ZrSnTe4, nanosheet by GGA-PBE -> lattice constant a 3.978 Å, lattice constant b 7.264 Å, mean distance to the nearest neighbour 2.923 Å, height between the outermost atoms 3.574 Å, shortest distance from Zr to its first shell of neighbours 2.909 Å, longest distance from Zr to its first shell of neighbours 2.921 Å
CuMg4P3 (space group P-6m2), at 1 GPa by revTPSS -> density of states within about 0.2 eV of the Fermi level 0.312 states/eV per atom
Sn2S3Se (space group Cm), at 1.5 GPa by r2SCAN+rVV10 -> hole mass (harmonic mean over directions) 0.886 m_e
Fe4CoPt5 (space group P4/mmm), -0.75% uniaxial strain along [100] by GGA-PBEsol -> density of states within about 0.2 eV of the Fermi level 0.734 states/eV per atom, spin polarisation near the Fermi level -41.66 %, largest spin moment on one atom 2.871 μB, uniaxial stress, positive in tension -3.023 GPa
SrZn2Sb2 (space group P-3m1), at 6 GPa by GGA-PBE -> calculated band gap 0.00 eV; vs measured: SrZn2Sb2 (P-3m1) at ambient pressure: band gap = 0.27 eV (polycrystal, thermal gap from the Seebeck maximum)
Li2TaNbO6 (space group P4/mmm) by SevenNet-0 (machine-learned potential) (remark: without LO-TO splitting) -> highest zone-center phonon 869 cm⁻¹
o-HfO2 (space group Pca21) by GGA-PBE (remark: doubtful: it includes the strain energy of another functional's geometry) -> energy relative to the P21/c structure 29.47 meV/atom
PbGeBr2I2 (space group R-3m) by optB88-vdW -> hole mass (harmonic mean over directions) 1.303 m_e
MnSnO3 (space group R3c) by GGA-PBE -> largest spin moment on one atom 4.743 μB
Sr2RuTiO6 (space group P4/mmm), +0.8% biaxial strain in the (001) plane by MACE-MPA-0 (machine-learned potential) -> volume 12.6 Å³ per atom
MoCo2 (space group Fd-3m), on the lattice of TaCo2 by GGA-PBE (remark: doubtful) -> magnetic moment 0.98 μB per atom
Nb3W4Mo (space group Cmm2), +2% biaxial strain in the (001) plane by GGA-PBE -> calculated band gap 0.00 eV
SnPbSeTe (space group R3m) by HSE06@PBE -> calculated smallest direct gap 0.548 eV
Be3B2O6 (space group P42/mnm), -3% uniaxial strain along [100] by HSE06@PBE -> calculated band gap 9.69 eV
AlCu (space group Cmmm) by MACE-MPA-0 (machine-learned potential) -> volume 13.8 Å³ per atom; vs measured: AlCu (C2/m): volume = 14.03 Å³/atom (diffraction)
BAl2Sb2As (space group P3m1) by PBE+D4 -> density of states within about 0.2 eV of the Fermi level 0.095 states/eV per atom
NaGe5 (space group P-421m), +2% uniaxial strain along [110] by MACE-MPA-0 (machine-learned potential) -> energy relative to the unstrained cell 2.300 meV/atom, uniaxial stress, positive in tension 1.682 GPa
SnSi2GeO8 (space group C2) by GGA-PBEsol -> volume 15.3 Å³ per atom
Cu3PS4 (space group Pm), +1.6% biaxial strain in the (001) plane, other dimensions held by rVV10 -> density of states within about 0.2 eV of the Fermi level 0.429 states/eV per atom
AgAu2Sn (space group F-43m) by MACE-MPA-0 (machine-learned potential) -> formation energy -0.03 eV per atom
Ga2CS (space group P3m1) by PBE+D3 (remark: doubtful: it includes the strain energy of another functional's geometry) -> formation energy -0.25 eV per atom
ZrVMo2 (space group P2/m) by r²SCAN -> density of states within about 0.2 eV of the Fermi level 1.094 states/eV per atom, mean Fermi velocity 4.055 10⁵ m/s, shear modulus (Hill average) 47.69 GPa, Young's modulus (Hill average) 131.7 GPa, Poisson's ratio (Hill average) 0.380, longitudinal speed of sound in a polycrystal 5.403 km/s
Mn2CoNi (space group P4/mmm) by GGA-PBEsol -> magnetic moment 2.16 μB per atom
Te (space group P4/mmm) by PBE+D3(BJ) -> density of states within about 0.4 eV of the Fermi level 0.578 states/eV per atom